Calculated properties

Rh2SrAs2 (I4/mmm, #139) was studied in DFT-r2SCAN, where its V/N equals 19.9 A^3/atom. Within DFT-r2SCAN, SmRuC2 (Cmcm) is found to have a V/N of 13.4 A^3/atom. Within HSE06+D3, Sr2CdAs2 (Cmc21) is found to have a V/N of 27.2 A^3/atom. In experiments on it, the volume is 28.52 Å³/atom (150 K, diffraction). Within DFT-HSE06, Li2HgGeO4 (Pmn21) is found to have a V/N of 11.9 A^3/atom. Within DFT-r2SCAN, YDS (P21/m, #11) is found to have a V/N of 12.8 A^3/atom. In experiments on it, the volume is 12.79 Å³/atom (diffraction). Within DFT-r2SCAN, Al5Ir (I4/mcm, #140) is found to have a V/N of 16.6 A^3/atom. Within DFT-r2SCAN, Mo4Sc3 (I4/mmm, #139) is found to have a V/N of 18.8 A^3/atom. Within DFT-r2SCAN, Ta2Sr4O9 (P-3c1, #165) is found to have a V/N of 15.3 A^3/atom. Within DFT-r2SCAN, Ruddlesden-Popper distrontium titanate is found to have a V/N of 13.6 A^3/atom. Experimentally, it has a volume of 13.58 Å³/atom (diffraction). MgCuAgSiS4 (Pc, #7) was studied in DFT-r2SCAN, where its V/N equals 20.1 A^3/atom. Within DFT-r2SCAN, InPtSr (Pnma, #62) is found to have a V/N of 24.5 A^3/atom. MgRhCd (P21/c) was studied in DFT-r2SCAN, where its V/N equals 16.8 A^3/atom. Within DFT-r2SCAN, Ca2Ni5B4 (C2/m) (no spin) is found to have a V/N of 11.9 A^3/atom. ZrTiTe4 (P2/m) was studied in r2SCAN+rVV10, where its V/N equals 29.1 A^3/atom. Mo8ZnO10 (I41md, #109) was studied in DFT-r2SCAN, where its V/N equals 11.3 A^3/atom. Within DFT-r2SCAN, Pd2AsTe (P-6m2, #187) is found to have a V/N of 19.6 A^3/atom. Pd3S (Cmcm, #63) was studied in r2SCAN+rVV10, where its V/N equals 15.5 A^3/atom. ordered Sn0.5Ge0.5Se (Pmc21, #26) was studied in vdW-DF-cx, where its V/N equals 24.3 A^3/atom. Within r2SCAN+D4, Ge2Te3 (P-31m, #162) is found to have a V/N of 29.8 A^3/atom. RuMo2V3 (Cmmm, #65) was studied in DFT-r2SCAN, where its V/N equals 14.0 A^3/atom. ordered HgSe0.25S0.75 (P-43m, #215) was studied in DFT-r2SCAN, where its V/N equals 26.9 A^3/atom. Within DFT-r2SCAN, Cu2AgPSe4 (I-42m, #121) is found to have a V/N of 21.8 A^3/atom. Within r2SCANh, two-layer pseudowollastonite (monocalcium silicate) is found to have a V/N of 13.1 A^3/atom. As measured, it has a volume of 13.27 Å³/atom (diffraction). K4ReO5 (I4) was studied in DFT-r2SCAN, where its V/N equals 17.6 A^3/atom. Within DFT-r2SCAN, Tl12Sb (Im-3, #204) is found to have a V/N of 31.0 A^3/atom. dolomite-type Mg0.5Cd0.5CO3 was studied in r2SCAN+rVV10, where its V/N equals 10.2 A^3/atom. When it is measured, the volume is 10.30 Å³/atom (diffraction). Ag2MgGeTe4 (I-42m) was studied in r2SCAN+rVV10, where its V/N equals 31.4 A^3/atom. GaAsF6 (R-3, #148) was studied in r2SCAN+rVV10, where its V/N equals 13.3 A^3/atom. CaTi2O4 (Cmcm) was studied in r2SCAN+U, where its V/N equals 11.1 A^3/atom. In the lab, it shows a volume of 10.87 Å³/atom (diffraction). ZnMg3N (Pm-3m, #221) was studied in DFT-r2SCAN, where its V/N equals 15.3 A^3/atom. Fe2Co3Ga (P-62m) was studied in DFT-r2SCAN, where its V/N equals 11.6 A^3/atom. AlSc2B6 (Pbam, #55) was studied in DFT-r2SCAN, where its V/N equals 9.5 A^3/atom.